{"compound": "rock-salt LiF", "system": "(111)-plane biaxial strain: +2%", "method": "PET-MAD-S 1.6 (machine-learned potential)", "elastic strain energy [meV/atom]": 3.281, "⟨σ∥⟩ (tension positive) [GPa]": 3.149}
{"compound": "InSb-I", "system": "under 8 GPa", "method": "PBEsol0", "computed lowest direct bandgap [eV]": 1.672, "experiment": "InSb (zinc blende, F-43m) at ambient pressure: band gap = 0.23 eV (literature experimental data extrapolated to 0 K)"}
{"compound": "GaAlN2", "space_group": "P4/mmm", "system": "+1.5% uniaxial strain along [110]", "method": "PBE0@PBE", "computed lowest direct bandgap [eV]": 3.932}
{"compound": "GaAl3Sb2As2", "space_group": "P-4m2", "method": "PBE0@PBE", "computed lowest direct bandgap [eV]": 2.147}